Calculated properties

## LaCsSTe (space group R3m, No. 160)
PET-MAD-S 1.6 (machine-learned potential) results
mean lattice thermal conductivity at 300 K: 1.833 W/(m K)
lattice thermal conductivity across the c axis at 300 K: 2.126 W/(m K)
lattice thermal conductivity along the c axis at 300 K: 1.246 W/(m K)
mean lattice thermal conductivity at 300 K with a single isotope of each element: 1.842 W/(m K)

## Al₂Ga₂N₃P (space group P3m1, No. 156)
PBEsol results
elastic constant C33: 286.7 GPa
elastic constant C44: 65.06 GPa
Poisson's ratio (Hill average): 0.280
Vickers hardness (empirical estimate): 11.56 GPa
longitudinal speed of sound in a polycrystal: 7.622 km/s
transverse speed of sound in a polycrystal: 4.213 km/s

## Sc3TiSn2N2 (space group P3m1)
HSE06 results
density of states within about 0.2 eV of the Fermi level: 0.313 states/eV per atom

## NiPt (space group Pm-3m), on the lattice of NiAl
r²SCAN results
density of states within about 0.2 eV of the Fermi level: 1.008 states/eV per atom
mean Fermi velocity: 3.455 10⁵ m/s
spin polarisation near the Fermi level: -46.94 %
largest spin moment on one atom: 0.791 μB
observed: unstrained Ni0.5Pt0.5 (alloy, Fm-3m): ordered moment 0.28 μB (for Ni, magnetic diffuse neutron scattering)